| formula | space group | theory | remark | cell volume per atom [Å^3/atom] | observed |
|---|---|---|---|---|---|
| hexagonal AuSnSr | P6_3/mmc, hexagonal | DFT-PBEsol | doubtful: it relaxed to a cell whose proportions differ from the given one's by over 8% | 26 | AuSnSr (Pnma): volume = 25.91 Å³/atom (diffraction) |